First-principles data

DFT (PBEsol) gives LN-type zinc tin trioxide (biaxially strained by +1% in the (11-20) plane) an average volume per atom of 11.4 A^3/atom. r2SCAN meta-GGA predicts that MgCd2O3 in P-3m1 has a frequency of the lowest Γ-point optical mode (negative values denote imaginary frequencies) of 98.05 cm^-1, a directionally averaged lattice thermal conductivity κ_L at room temperature of 6.412 W/m-K, a phonon thermal conductivity perpendicular to the c-axis at room temperature of 6.520 W/m-K, a c-axis component of the lattice thermal conductivity tensor at room temperature of 6.196 W/m-K and an isotropic average of the lattice thermal conductivity tensor at room temperature in the absence of isotopic disorder of 6.524 W/m-K. DFT-LDA gives 4H-metallic silver (+1.2% uniaxial deformation along [11-20]) an average volume per atom of 16.1 A^3/atom. In experiments on unstrained Ag (P63/mmc), the volume is 18.04 Å³/atom (diffraction). r2SCAN meta-GGA gives Ti3WAl2 in P4/mmm an average volume per atom of 16.1 A^3/atom. DFT (PBEsol) gives Heusler MnPd2Ge a formation energy from the elements of -0.30 eV per atom. MEAM (force field) gives PtNi5 in P-6m2 (-0.75% biaxial strain in the (0001) plane) an E_strained − E_unstrained of 1.792 meV per atom and a mean in-plane normal stress in the tension-positive convention of -3.298 GPa. rVV10 gives LaMnSi in P4/nmm a frequency of the lowest Γ-point optical mode (negative values denote imaginary frequencies) of 86.16 cm^-1. HSE06 hybrid DFT gives Rb2NaAlCl6 in Fm-3m an a-axis lattice constant of 10.18 Å, a density ρ of 2.730 g/cm3 and a mean NN distance of 2.628 Å. PBEsol+U gives ordered Zn0.5Hg0.5PbS2 in P-42m a calculated energy gap of 0.55 eV. r2SCAN meta-GGA gives LaRu2SiAs in I4mm (+1% biaxial strain parallel to (001), zero out-of-plane strain) a mean NN distance of 2.581 Å, a minimum first-shell coordination distance d_min of Si of 2.380 Å and a maximum first-shell Si–neighbour separation r_max of 2.380 Å. HSE06 hybrid DFT predicts that Mg2SiTeSe3 in Cm has a calculated energy gap of 3.25 eV. SevenNet-l3i5+D3(BJ) (machine-learned potential) predicts that Ca2CdI5Br in Cm has a shear modulus (VRH average) of 6.33 GPa, a Young's modulus (Voigt–Reuss–Hill average) of 16.56 GPa, a Γ-point frequency of the computational cell's topmost phonon branch of 191.6 cm^-1, an enthalpy of mixing ΔH_mix from the C2/m end members Ca2CdI6 and Ca2CdBr6 of 3.635 meV per atom and a Poisson's ratio (Voigt–Reuss–Hill average) of 0.309. MS0 predicts that In2AlNAs2 in P3m1 has an average volume per atom of 21.9 A^3/atom. r2SCAN meta-GGA gives ordered PdIn0.5Ga0.5 in Fm-3m (same cell size and shape as Pd2InAl) a calculated energy gap of 0.00 eV. vdW-DF2 gives Na2CaSbH in P4/mmm (remark: doubtful) a harmonic mean of the directional hole effective masses of 0.479 mₑ. MS2 predicts that La2PtAl3 in R-3m has a formation energy from the elements of -0.76 eV per atom. rVV10 predicts that LuHBrI in P63mc has a formation energy from the elements of -1.50 eV per atom. r2SCAN meta-GGA gives SrGeSO6 in P312 an average volume per atom of 11.7 A^3/atom. PET-OMat-S (machine-learned potential) gives BaLi4As2 in R-3m a shear modulus (VRH average) of 28.58 GPa, a Young's modulus (Voigt–Reuss–Hill average) of 66.98 GPa, a C11 of 79.26 GPa, a C12 of 15.05 GPa, a C13 of 9.37 GPa and a C33 of 80.03 GPa. DFT (PBEsol) predicts that AlBAs2 in P-4m2 (-0.8% uniaxial deformation along [001]) has an average volume per atom of 18.0 A^3/atom. r2SCAN meta-GGA gives RuPtGa2 in P4/mmm an average volume per atom of 14.0 A^3/atom. r2SCAN+D4 predicts that calcium dioxide in C2/c (+3% uniaxial deformation along [010]) has a frequency of the lowest Γ-point optical mode (negative values denote imaginary frequencies) of 173.7 cm^-1, a mean electronic dielectric constant ε_∞ of 3.203 and a directionally averaged long-wavelength refractive index of 1.790. When unstrained CaO2 (tetragonal, I4/mmm) is measured, the refractive index is 1.895 (at 589 nm). HSEsol gives LuInB2O6 in R-3 a calculated E_g (direct) of 5.982 eV. r2SCAN meta-GGA gives ordered IrPTe0.75S0.25 in R3 (biaxially strained by +3% in the (0001) plane) a frequency of the lowest Γ-point optical mode (negative values denote imaginary frequencies) of 93.84 cm^-1.